Calculated properties

PBEsol run on ordered In0.5Ga0.5AlO3 (R3, rhombohedral) finished: conduction-band effective mass = 0.31 m0
PBEsol run on bcc elemental chromium, (111) surface, 7.3 Å slab finished: near-Fermi-level density of states (DOS, window half-width ≈ 0.2 eV) = 0.947 states/eV per atom
PBE+D3(BJ) run on Ta2ZrPtSe8 (C2) finished: near-Fermi-level density of states (DOS, window half-width ≈ 0.4 eV) = 0.514 states/eV per atom
PBE run on titanium tantalum carbide (TiTaC) (Imma, orthorhombic), Nb dopant on a Ti site, site fraction 1/8 (remark: doubtful: it includes the strain energy of another functional's geometry) finished: substitution energy E_sub = 0.32 eV
PBEsol run on antifluorite dilithium sulfide (Fm-3m, cubic), (110) surface, 4.0 Å slab finished: E_surf = 0.53 J/m^2
PBE run on tungsten vanadium oxide (WVO4) (Cmmm, orthorhombic), (100) surface, 6.6 Å slab finished: vacuum work function = 4.64 eV
PBE run on C54 titanium disilicide, (100) surface, 4.8 Å slab finished: E_surf = 1.94 J/m^2
MS2 run on purple plague (AuAl2) (Fm-3m), (111) surface, 10.4 Å film finished: vacuum work function = 4.21 eV
PBEsol run on gallium aluminum antimonide (GaAl2Sb3) (P3m1, trigonal), neutral vacancy on the Ga sublattice (site 2 of 2), 36-atom simulation cell, with respect to the elemental phases (remark: doubtful) finished: energy of formation = 2.09 eV
RPBE+D3 run on ordered Mg0.5Cd0.5S0.5Se0.5 (P3m1, trigonal), (11-20) surface, 12.5 Å slab finished: ionization energy = 5.86 eV
PBEsol run on sphalerite zinc monoselenide, (110) surface, 4.0 Å slab finished: E_surf = 0.34 J/m^2; vs lab value: surface energy 0.6 J/m² ((110) face, fracture energy, fracture experiments)
vdW-DF-C09 run on SbGaSe2Te (C2/m) finished: near-Fermi-level density of states (DOS, window half-width ≈ 0.2 eV) = 0.298 states/eV per atom
PBE+D3(BJ) run on BiSb3Se6 (R3m, rhombohedral) finished: unit-cell parameter a = 4.054 Å, c-axis length = 56.18 Å
HSE06+D3(BJ) run on NaCl-type strontium monotelluride, (110) surface, 11.9 Å slab finished: calculated E_gap = 2.17 eV; vs lab value: bulk SrTe (Fm-3m): smallest direct gap 3.6 eV (optical spectroscopy)
r2SCAN run on D022 niobium trialuminide (I4/mmm, tetragonal) finished: near-Fermi-level density of states (DOS, window half-width ≈ 0.4 eV) = 0.128 states/eV per atom
LDA (VWN) run on 2H-tungsten(IV) telluride, free-standing 2D crystal, layer count 2 finished: calculated E_gap = 1.02 eV; vs lab value: WTe2 (Pmn21): band gap 0.07 eV (nanostructure, 1 layer, micro-focus laser ARPES at 30-40 K)